Formula  Symmetry  Case  experimental value  Theory  Remark  Result
Nb6BiSb  F4132  -  -  DFT (r2SCAN)  -  bulk modulus 174 GPa
Li7 Mn4 Te8  P3m1  double counting: fixed, bands: r2scan, kelvin: 600  -  r²SCAN+DMFT at 600 K with a fixed double counting  -  magnetic ions' share of the states at the poorer edge of the gap by DMFT, taken as 0 if there is no gap or a wide band sets it 0.00 %; mean lasting moment of the Mn atoms by DMFT 4.50 μB
Ge3 Ru8 Sn1 Ti1 V3  Pm-3m  -  -  DFT (r2SCAN)  -  net magnetic moment 0.19 μB per atom
(10-11) Fe6 Ge4 Li1 surface  R-3m  -  -  DFT (r2SCAN)  -  work function 4.18 eV
Bi2 Ca1 Se3 Te1  C2/m  -  -  DFT (r2SCAN)  -  theoretical least direct gap 1.29 eV
Cr3 Fe1 Te6  P-31c  -  -  DFT (r2SCAN)  -  formation energy -0.36 eV per atom
Se1 Te2 V3  C2/m  -  -  r²SCAN+rVV10  -  largest atomic moment 2.47 μB; magnetisation 0.00 T; lead of parallel spins over the best other order -187 meV per magnetic atom
Br7 Ge1 Pt1 Sm1  C2/m  -  -  r²SCAN+rVV10  -  density 5.61 g/cm³; energy above competing phases 40 meV/atom
Sc2TiMnRh2  P-3m1  -  -  DFT (PBEsol)  the magnetic order is undecided  net magnetic moment 0.05 μB per atom
Pt2 Se1  P21/m  -  -  r²SCAN+rVV10  -  volume 18.3 Å³ per atom
As5 Rh3 W1  P21  -  -  r²SCAN+rVV10  -  formation energy -0.40 eV per atom
Fe9Si  P4/mmm  (001) surface  -  DFT (r2SCAN)  -  surface energy 2.19 J/m²
BeAlAsTe  P3m1  -  -  r²SCAN+rVV10  -  formation energy -0.51 eV per atom
AuInHfO5  P21/c  -  -  DFT (r2SCAN)  -  volume 13.5 Å³ per atom
Hg3 Mg1 O4  Pmc21  -  -  r²SCAN+rVV10  -  density 9.74 g/cm³; energy above competing phases 52 meV/atom; cohesive energy 2.97 eV/atom
In1 Ni1 O3  Ibca  -  -  r²SCAN+U  -  largest atomic moment 1.12 μB; magnetisation 0.21 T; lead of parallel spins over the best other order 5 meV per magnetic atom
KCuNiF6  Pnma  -  -  r²SCAN+U  -  formation energy -2.24 eV per atom
NiAs-type iron monosulfide  -  -  FeS (P-62c): band gap = 0.1 eV (p-type)  hybrid DFT (HSE06)  -  theoretical least direct gap 1.68 eV
AsF  P21  -  -  r²SCAN+rVV10  -  theoretical least direct gap 1.05 eV
Mn(SCN)2 (manganous thiocyanate)  C2/m  -  volume = 18.02 Å³/atom (2 K, diffraction)  r²SCAN+rVV10  -  volume 17.4 Å³ per atom
Ga1 Mn1 Pd1  I4mm  -  -  DFT (r2SCAN)  -  largest atomic moment 4.08 μB; magnetisation 1.13 T; size of the spin polarisation at Fermi level 22 %; lead of parallel spins over the best other order 10.5 meV per magnetic atom
InWN2  P-6m2  no spin  -  DFT (r2SCAN)  -  volume 12.9 Å³ per atom
(100) B2 TiRe surface  -  -  -  DFT (r2SCAN)  -  surface energy 2.97 J/m²
Fe1 Te2 Tl1  P21/c  -  -  hybrid DFT (HSE06)  -  formation energy -0.27 eV per atom